Simulation summary

NaAsF6 (space group Fm-3m) by PET-OMAD-S (machine-learned potential) => volume 17.1 Å³/atom
Al2PAs (space group F-43m) by PET-OMAD-S (machine-learned potential) => volume 21.6 Å³/atom
LiZnPO4 (space group I-4), -2% strain applied along the [001] axis by DFT (PBEsol) => volume 11.8 Å³/atom; vs experiment: unstrained LiZnPO4 (Cc): volume = 12.02 Å³/atom (diffraction)
ordered WGe0.5Si1.5 (space group Amm2) by BLYP => volume 14.9 Å³/atom
ordered Ba0.5Sr0.5TiO3 (space group R3m), -1% equibiaxial strain in (0001) by rigid-ion Morse (force field) (remark: doubtful) => volume 12.3 Å³/atom
ordered Hf0.5Zr0.5O2 (space group Pmmn), -1% strain applied along the [100] axis by DFT (PBE) => volume 11.4 Å³/atom
B1 CdO, 12 GPa by PET-OMat-S (machine-learned potential) => volume 12.6 Å³/atom; vs experiment: CdO (Fm-3m) at ambient pressure: volume = 12.94 Å³/atom (diffraction)
chalcopyrite LiInSe2 (space group I-42d) by PET-OMat-S+D3(BJ) (machine-learned potential) => volume 25.6 Å³/atom
CeIrAs (space group P63/mmc) by PET-OMat-S (machine-learned potential) => volume 20.6 Å³/atom
HfZrSnSe6 (space group P3m1) by DFT-LDA => volume 24.2 Å³/atom
ordered Ge0.5Si2.5N4 (space group Pm), +1.5% equibiaxial strain in (001) by GFN1-xTB (tight binding) => volume 11.8 Å³/atom
YbTiWO6 (space group P4mm) by DFT (PBE) => volume 13.1 Å³/atom